| Compound | Space group | System | Functional | Result | measured |
|---|---|---|---|---|---|
| zincite (ZnO) | - | -0.8% biaxial strain in the (0001) plane | GLLB-SC | hole mass (harmonic mean over directions) 0.697 m_e | unstrained ZnO (wurtzite, P63mc): hole mass = 0.59 m_e |
| BP | Fm-3m | - | PET-MAD-S 1.6 (machine-learned potential) | volume 9.7 Å³ per atom | BP (F-43m): volume = 11.68 Å³/atom (diffraction) |
| LiBC | P63/mmc | - | PBEsol on HSE06 bands + SOC | hole mobility at 300 K (in the basal plane) 107.1 cm²/(V s); hole mobility at 300 K (along c) 107.7 cm²/(V s); hole mobility at 300 K (along the stress) 107.1 cm²/(V s); hole mobility at 300 K (across the stress, on average) 107.4 cm²/(V s) | - |
| Al2RuTi | F-43m | - | r2SCAN+SOC | mean electron effective mass 0.44 electron masses | - |
| rock-salt CsF | - | - | PBEsol | hole mass (harmonic mean over directions) 1.809 m_e; shear modulus (Hill average) 10.95 GPa; Young's modulus (Hill average) 28.80 GPa; elastic constant C11 50.36 GPa; elastic constant C12 13.89 GPa | shear modulus = 9.61 GPa (NaCl structure, polycrystal, 298 K, Voigt-Reuss-Hill average of single-crystal constants, from single-crystal elastic constants), Young's modulus = 25.41 GPa (NaCl structure, polycrystal, 298 K, Voigt-Reuss-Hill average of single-crystal constants, from single-crystal elastic constants), C11 = 50.8 GPa (300 K), C12 = 12.45 GPa (300 K) |
| BaHg | Pm-3m | - | PBE | volume 38.2 Å³ per atom | - |
| fluorite-type LuH2 | - | +2.25% biaxial strain in the (001) plane, other dimensions held | LDA (VWN)+SOC | computed band gap 0.00 eV | unstrained LuH2 (Fm-3m): band gap = 0 eV (a metal, no gap) |
| Zn5Sr | P6/mmm | on the lattice of SrAg5 | PBEsol | resistivity times mean free path, ρλ (along c) 10.83 10⁻¹⁶ Ω m² | - |
| Ta2W | P-3m1 | - | r2SCAN | resistivity at 300 K 13.6 μΩ cm | - |
| GaBAs2 | I-42d | - | LDA | volume 17.2 Å³ per atom | - |
| Ga3Ag2 | P-3m1 | - | PET-OMat-S (machine-learned potential) | volume 19.4 Å³ per atom | - |
| half-Heusler LiMgP | F-43m | - | PET-OMAD-S (machine-learned potential) | formation energy -0.77 eV per atom | - |
| NbSiC2 | P-4m2 | - | LDA | density of states within about 0.2 eV of the Fermi level 0.662 states/eV per atom; mean Fermi velocity 3.353 10⁵ m/s | - |
| BN | P-6m2 | -3% biaxial strain in the (0001) plane | rev-vdW-DF2 | elastic constant C11 1069 GPa; elastic constant C12 329.9 GPa; elastic constant C13 17.38 GPa; elastic constant C33 37.22 GPa; elastic constant C44 -13.12 GPa | - |
| antifluorite Rb2Se | Fm-3m | at 0.5 GPa | PBEsol+D3+SOC | hole mass (harmonic mean over directions) 2.348 m_e | - |
| CuRuTi2 | P4/mmm | - | r2SCAN | elastic Debye temperature 418.1 K | - |
| Al | Fm-3m | +1.6% biaxial strain in the (111) plane, other dimensions held | LDA | density of states within about 0.2 eV of the Fermi level 0.391 states/eV per atom; mean Fermi velocity 15.04 10⁵ m/s; Drude plasma energy (mean over directions) 12.62 eV; Drude plasma energy (in the basal plane) 12.71 eV; Drude plasma energy (along c) 12.46 eV; resistivity times mean free path, ρλ (mean over directions) 4.915 10⁻¹⁶ Ω m² | unstrained Al (Fm-3m): plasma energy = 14.8 eV, plasma energy = 14.9 eV, plasma energy = 14.98 eV, product of resistivity and mean free path = 7.6 10⁻¹⁶ Ω m² (single crystal, by Fuchs' model, residual resistivity against thickness) |
| B20 AlPt | - | at 3 GPa | PW91 | volume 14.6 Å³ per atom | - |
| beta-SrCN2 | - | -0.8% biaxial strain in the (0001) plane | PBEsol | volume 16.7 Å³ per atom | unstrained SrCN2 (R-3m): volume = 17.12 Å³/atom (293 K, diffraction) |
| zircon-type ScPO4 | I41/amd | - | PBEsol | elastic constant C33 403.1 GPa; elastic constant C44 99.00 GPa; Poisson's ratio (Hill average) 0.282; longitudinal speed of sound in a polycrystal 8.698 km/s; transverse speed of sound in a polycrystal 4.790 km/s; elastic Debye temperature 726.8 K | - |
| Sr2Bi | I4/mmm | - | LDA | volume 36.3 Å³ per atom | volume = 36.98 Å³/atom (diffraction) |
| MoW2N3 | P-6m2 | - | PBEsol | lowest optical phonon at the zone centre (negative if imaginary) 85.01 cm⁻¹ | - |
| rock-salt TiN | Fm-3m | +3.6% uniaxial strain along [001], other dimensions held | MACE-MPA-0 (machine-learned potential) | energy relative to the unstrained cell 18.05 meV/atom; uniaxial stress, positive in tension 15.65 GPa | - |
| PbSb2O6-type CaSb2O6 | - | - | PBEsol | bulk modulus 105 GPa | - |